Simulation summary

formula  symmetry  system  theory  remark  result  experimental value
SbAlCl6  C2/m  -  HSE06+D3  -  lattice parameter a 14.72 Å; lattice parameter b 11.52 Å; lattice constant c 6.495 Å; ρ_calc 2.325 g/cc; mean nearest-neighbour distance 2.206 Å; ∠(a, c) of the conventional cell 110.4 degrees  -
Rb2MgMnF6  P4/mmm  +0.5% biaxial strain in the (001) plane  HSE  not the ground state  lattice parameter a 5.922 Å; lattice constant c 4.168 Å; ρ_calc 4.138 g/cc; mean nearest-neighbour distance 2.227 Å; shortest Mn–X distance (X in the first shell) 2.084 Å; largest Mn–ligand distance in the first coordination shell 2.166 Å  -
C4H10N2O2  Pnma, orthorhombic  -  HSE06+D3  -  lattice parameter a 9.360 Å; lattice parameter b 9.255 Å; lattice constant c 7.810 Å; ρ_calc 1.160 g/cc; mean nearest-neighbour distance 1.111 Å; shortest O–X distance (X in the first shell) 1.262 Å  a = 10.051, b = 9.213, c = 7.795 Å (293 K, diffraction, on the paper's own axes)
cubic ScPb2TaO6  -  at 12 GPa  HSE  -  lattice parameter a 7.968 Å; ρ_calc 9.668 g/cc; mean nearest-neighbour distance 2.132 Å; shortest Ta–X distance (X in the first shell) 1.951 Å; largest Ta–ligand distance in the first coordination shell 1.951 Å; volume strain ε_V -5.881 %  ScPb2TaO6 (Fm-3m) at ambient pressure: a = 8.136 Å (powder X-ray diffraction)
hafnium platinum nickel silicide (Hf2PtNiSi4)  Pm, monoclinic  -1.5% biaxial strain in the (001) plane  r²SCAN  -  lattice parameter a 5.128 Å; lattice parameter b 3.864 Å; lattice constant c 5.871 Å; ρ_calc 10.33 g/cc; mean nearest-neighbour distance 2.496 Å; shortest Hf–X distance (X in the first shell) 2.660 Å  -
intermetallic Sc4NiPt2Pd  R-3m, rhombohedral  -  r²SCAN  -  lattice parameter a 4.609 Å; lattice constant c 22.58 Å; ρ_calc 8.814 g/cc; mean nearest-neighbour distance 2.779 Å  -
eta-AuSn4  Ccce  +3% uniaxial strain along [010]  r²SCAN  -  lattice parameter a 6.436 Å; lattice parameter b 12.40 Å; lattice constant c 6.478 Å; ρ_calc 8.633 g/cc; mean nearest-neighbour distance 2.893 Å; shortest Sn–X distance (X in the first shell) 2.893 Å  AuSn4 (Ccce): a = 6.547, b = 11.757, c = 6.496 Å (X-ray diffraction, on the paper's own axes); unstrained AuSn4 (η, PtSn4 type, Aea2): density 9.2 g/cm³
intermetallic TiAl2  Pmmn, orthorhombic  +0.75% biaxial strain in the (001) plane  r²SCAN  -  lattice parameter a 3.107 Å; lattice parameter b 3.795 Å; lattice constant c 8.420 Å; ρ_calc 3.406 g/cc; mean nearest-neighbour distance 2.796 Å; shortest Ti–X distance (X in the first shell) 2.787 Å  unstrained TiAl2 (I41/amd): density 3.512 g/cm³ (X-ray density)
YWO4  Cmmm  -1.5% biaxial strain in the (010) plane  r²SCAN  -  lattice parameter a 6.705 Å; lattice parameter b 7.009 Å; lattice constant c 3.255 Å; ρ_calc 7.310 g/cc; mean nearest-neighbour distance 1.987 Å; shortest W–X distance (X in the first shell) 1.879 Å  -
HCl  Pnma, orthorhombic  at 1.5 GPa  HSE06+D3  -  lattice parameter a 5.071 Å; lattice parameter b 5.684 Å; lattice constant c 4.751 Å; ρ_calc 1.768 g/cc; mean nearest-neighbour distance 1.297 Å; shortest Cl–X distance (X in the first shell) 1.297 Å  HCl (cubic, Fm-3m) at ambient pressure: density 1.48 g/cm³ (98.36 K)
ordered Cd0.125Hg0.875Te  C2/m, monoclinic  at 2 GPa  GGA-PBEsol  -  lattice parameter a 27.55 Å; lattice parameter b 4.204 Å; lattice constant c 7.300 Å; ρ_calc 10.01 g/cc; mean nearest-neighbour distance 2.966 Å; shortest Hg–X distance (X in the first shell) 2.968 Å  -
Mn5FeC2  Pmn21  -  r²SCAN  -  lattice parameter a 6.581 Å; lattice parameter b 4.910 Å; lattice constant c 4.402 Å; ρ_calc 8.278 g/cc; mean nearest-neighbour distance 1.957 Å; shortest C–X distance (X in the first shell) 1.932 Å  -
barium manganese iron oxide (Ba3Mn2FeO9)  P3m1, trigonal  +0.75% biaxial strain in the (0001) plane  r²SCAN  -  lattice parameter a 5.605 Å; lattice constant c 6.822 Å; ρ_calc 6.456 g/cc; mean nearest-neighbour distance 2.053 Å; shortest Fe–X distance (X in the first shell) 1.901 Å; largest Fe–ligand distance in the first coordination shell 2.145 Å  -
VPt2SSe5  P3m1, trigonal  spins ferromagnetic  rVV10  -  lattice parameter a 3.709 Å; lattice constant c 16.08 Å; ρ_calc 7.526 g/cc; mean nearest-neighbour distance 2.536 Å  -
S  C2/c, monoclinic  -  HSE06+D3  -  lattice parameter a 12.84 Å; lattice parameter b 10.53 Å; lattice constant c 8.719 Å; ρ_calc 1.897 g/cc; mean nearest-neighbour distance 2.027 Å; ∠(a, c) of the conventional cell 107.9 degrees  S (S8 molecular solid, Fddd): density 2.07 g/cm³ (298 K)
vanadium molybdenum oxide (V2MoO8)  Cmm2, orthorhombic  -1% biaxial strain in the (010) plane  r²SCAN  -  lattice parameter a 3.619 Å; lattice parameter b 19.32 Å; lattice constant c 4.032 Å; ρ_calc 3.839 g/cc; mean nearest-neighbour distance 1.726 Å; shortest V–X distance (X in the first shell) 1.601 Å  V2MoO8 (Cmm2): a = 3.62, b = 19.4, c = 4.13 Å (diffraction, on the paper's own axes)
scheelite-type ScVO4  I41/a  -  HSE  -  lattice parameter a 4.848 Å; lattice constant c 10.65 Å; ρ_calc 4.241 g/cc; mean nearest-neighbour distance 1.797 Å; shortest V–X distance (X in the first shell) 1.717 Å; largest V–ligand distance in the first coordination shell 1.717 Å  ScVO4 (I41/amd): density 3600 kg/m³
InGaAsSb  P4/mmm, tetragonal  at 1.5 GPa  r²SCAN  -  lattice parameter a 3.997 Å; lattice constant c 5.791 Å; ρ_calc 6.842 g/cc; mean nearest-neighbour distance 2.826 Å; shortest In–X distance (X in the first shell) 2.826 Å; largest In–ligand distance in the first coordination shell 2.895 Å  -
Cs4Au2AsP  Amm2  -2.4% uniaxial strain along [100]  HSE  -  lattice parameter a 6.667 Å; lattice parameter b 11.07 Å; lattice constant c 7.869 Å; ρ_calc 5.896 g/cc; mean nearest-neighbour distance 3.060 Å; shortest As–X distance (X in the first shell) 2.512 Å  -
In2Ge2S7  Fd-3m, cubic  at 6 GPa  r²SCAN  -  lattice parameter a 11.92 Å; ρ_calc 4.697 g/cc; mean nearest-neighbour distance 2.404 Å; shortest In–X distance (X in the first shell) 2.581 Å; largest In–ligand distance in the first coordination shell 2.885 Å; volume strain ε_V -5.974 %  -
lanthanum copper oxide (La4CuO7)  C2/m, monoclinic  -1.6% uniaxial strain along [100]  r²SCAN  -  lattice parameter a 13.13 Å; lattice parameter b 4.079 Å; lattice constant c 9.175 Å; ρ_calc 6.704 g/cc; mean nearest-neighbour distance 2.200 Å; shortest O–X distance (X in the first shell) 1.897 Å  -
tungsten sulfide (WS3)  Pm-3m, cubic  -  r²SCAN  -  lattice parameter a 4.666 Å; ρ_calc 4.577 g/cc; mean nearest-neighbour distance 2.333 Å; shortest S–X distance (X in the first shell) 2.333 Å; largest S–ligand distance in the first coordination shell 2.333 Å  -
In4GaP4Bi  R3m  -3% biaxial strain in the (0001) plane  r²SCAN  -  lattice parameter a 4.085 Å; lattice constant c 53.73 Å; ρ_calc 5.529 g/cc; mean nearest-neighbour distance 2.515 Å; shortest P–X distance (X in the first shell) 2.369 Å; largest P–ligand distance in the first coordination shell 2.568 Å  -
intermetallic WMo11  Immm, orthorhombic  -  r²SCAN  -  lattice parameter a 4.465 Å; lattice parameter b 6.312 Å; lattice constant c 13.39 Å; ρ_calc 10.91 g/cc; mean nearest-neighbour distance 2.730 Å; shortest W–X distance (X in the first shell) 2.735 Å  -